Simulation summary

According to HSE06, a neutral vacant O site (Vac(O)) (4-fold site) in monoclinic MgTiO3 in C2/m, monoclinic (30-atom cell) has a theoretical largest gap near EF of 3.023 eV and a theoretical energy gap between occupied and unoccupied states of 1.618 eV. In the lab, undoped MgTiO3 (geikielite, R-3) shows a band gap of 3.7 eV.
According to PBE+SOC, a (001)-oriented film of ZrO2 (about 8 Å thick) has an E_vac − E_VBM of 6.85 eV.
At the HSE06@PBE level, a (110) film of BaTe (about 10 Å thick, with Pb for the outermost Ba) shows an electron affinity χ of 4.36 eV.
According to PBE, Ru at a substitutional site (Ru(Tc)) in cubic Tc in Fm-3m, cubic (1 in 27) has an energy of substitution of 0.04 eV.
According to PBE, the (11-20) surface of MoP in P-6m2 (6.4 Å film) has an electronic density of states near the Fermi level (within about 0.2 eV) of 0.757 states/eV per atom.
At the MEAM (force field) level, L12 TiNi3 shows a mean atomic volume of 12.0 A^3/atom. Experiment gives TiNi3 (P63/mmc) a volume of 11.67 Å³/atom (diffraction).
According to PBE, hexagonal SiSn(11-20) surface in P63/mmc, hexagonal (5.7 Å film) has an E_vac − EF of 4.38 eV.
According to HSE06+D3(BJ), Sb substituting for Te (site 3 of 4) in Zn5HgSe2Te4 in P3m1 (25% Sb) (remark: doubtful) has a cell spin magnetic moment of 0.250 μ_B and a maximum spin magnetic moment on a single atom of 0.108 μ_B.
At the revPBE level, a neutral N interstitial (N(i)) in monoclinic NbW2CN2 in C2, monoclinic (24-atom cell) shows an electronic density of states near the Fermi level (within about 0.4 eV) of 0.270 states/eV per atom.
According to PBE, cubic LiH(1 1 0) surface in Fm-3m, cubic (7.0 Å film) has a theoretical energy band gap of 2.95 eV.
At the PBE level, an ultrathin sheet of WSe2 shows an electron affinity χ of 3.27 eV.
At the HSE06@PBE level, an ultrathin sheet of monoclinic Mo2SSe3 in Cm, monoclinic (2 layers) shows a theoretical energy band gap of 1.57 eV.
According to LDA, a neutral O vacancy (next to 3 Al and 1 Cd) in ZnCdAl4O8 in F-43m (28-atom cell, from the pure elements) (remark: doubtful: it includes the strain energy of another functional's geometry) has an energy of formation of 5.32 eV.
At the r²SCAN level, a (001)-oriented film of PtGa (about 8 Å thick) shows a theoretical energy band gap of 0.00 eV.
At the PBE+D3(BJ) level, an ultrathin sheet of 3R-TaS2 (1 layer) shows an E_vac − EF of 5.92 eV. Experiment gives TaS2 (P63/mmc) a work function of 5.6 eV.
At the r²SCAN level, the (110) surface of ZnSnSb2 in I-42d (6.7 Å film) shows an E_vac − EF of 4.75 eV.